{"compound": "InGa2AlN2P2", "space_group": "Pm, monoclinic", "method": "PBEsol+D3", "V/N [Å3/atom]": 16}
{"compound": "BaSrCa2S8", "space_group": "P2", "method": "PBEsol", "V/N [Å3/atom]": 25}
{"compound": "CsGaTe2", "space_group": "C2, monoclinic", "experiment": "CsGaTe2 (C2/c): volume 38.40 Å³/atom (diffraction)", "method": "PBEsol", "V/N [Å3/atom]": 46}
{"compound": "Ca2Ag3Sn", "space_group": "R-3m, rhombohedral", "method": "r2SCAN", "V/N [Å3/atom]": 23}